Simulation summary

Au3Sn in Imm2, #44
functional: PBEsol
E_f: -0.05 eV per atom

Mg2Cd4AlGa in Amm2, #38, 1 + 1 superlattice
functional: SG4
remark: doubtful: it includes the strain energy of another functional's geometry
E_f: -0.01 eV per atom

LaAg2AlPb in I4mm, #107, 1 + 1 superlattice
functional: HSE06
DOS within ~0.4 eV of EF: 0.314 states/eV per atom

CuHg2BSe4 in I-4, #82
functional: PBEsol+D3(BJ)
volume per atom: 21.4 Å³/atom

K4ZnCdPbSn in Cm
functional: evGW0@r2SCAN
theoretical band gap Eg: 0.72 eV

TiNb2Cd in P42/mmc
functional: r2SCAN
E_f: 0.10 eV per atom

Li2RuIrNi2Ga2 in P-4m2, 2 + 2 superlattice
functional: vdW-DF2
theoretical band gap Eg: 0.00 eV

Au4AgIn in Cmmm
functional: LDA
DOS within ~0.4 eV of EF: 0.301 states/eV per atom

WC-type MoN in P-6m2
functional: r2SCAN
volume per atom: 10.1 Å³/atom
measured: MoN (P63mc): volume = 10.01 Å³/atom (diffraction)

ZrScAl in P3m1, #156, 2 + 2 superlattice
functional: r2SCAN
theoretical band gap Eg: 0.00 eV

TaVCo2Ni2Si6 in Pm, #6, 1 + 1 superlattice
functional: SevenNet-l3i5 (machine-learned potential)
incompressibility: 176 GPa

TaPd in P4/nmm, #129
functional: MVS
DOS within ~0.4 eV of EF: 0.534 states/eV per atom

AuAlSn in Pmmn, #59, 2 + 2 superlattice
functional: r2SCAN
E_f: -0.23 eV per atom

Fe3CoPdPt in P2/m, #10, 2 + 2 superlattice
functional: r2SCAN
theoretical band gap Eg: 0.00 eV

rock salt InAs in Fm-3m, #225
functional: GFN1-xTB (tight binding)
volume per atom: 19.5 Å³/atom
measured: InAs (F-43m): volume = 27.79 Å³/atom (diffraction)

FeNi4 in I4/m, #87
functional: r2SCAN
volume per atom: 10.8 Å³/atom

GdInO3 in P-3m1, #164, 2 + 2 superlattice
functional: PBEsol
net magnetization: 1.40 Bohr magnetons per atom

LaAlTeSe in Pm, 3 + 3 superlattice
functional: HSE06
theoretical band gap Eg: 0.72 eV

KGdS2 in R-3m, #166
functional: SevenNet-0 (machine-learned potential)
volume per atom: 26.9 Å³/atom
measured: volume = 26.29 Å³/atom (293 K, diffraction)

CaCdSi2O6 in P4/mmm, #123, 1 + 1 superlattice
functional: MACE-MPA-0 (machine-learned potential)
volume per atom: 9.4 Å³/atom

CaMgLa2Ga8 in P-4m2, #115, 1 + 1 superlattice
functional: PBEsol
incompressibility: 63 GPa

YTaO4 in Cmc21
functional: SevenNet-l3i5 (machine-learned potential)
E_f: -3.18 eV per atom
measured: YTaO4 (M' monoclinic, P2/c): formation enthalpy = -2067 kJ/mol (powder, 298 K, oxide melt solution calorimetry with literature oxide enthalpies)

SrIrO3 in Cmcm, #63
functional: r2SCAN
volume per atom: 12.3 Å³/atom

Rb2MnCl4 in I4/mmm
functional: HSE06
remark: not the ground state
largest single-site spin moment (m_max): 4.594 μB
measured: ordered moment = 4.4 μB (tetragonal, for Mn, 4.2 K)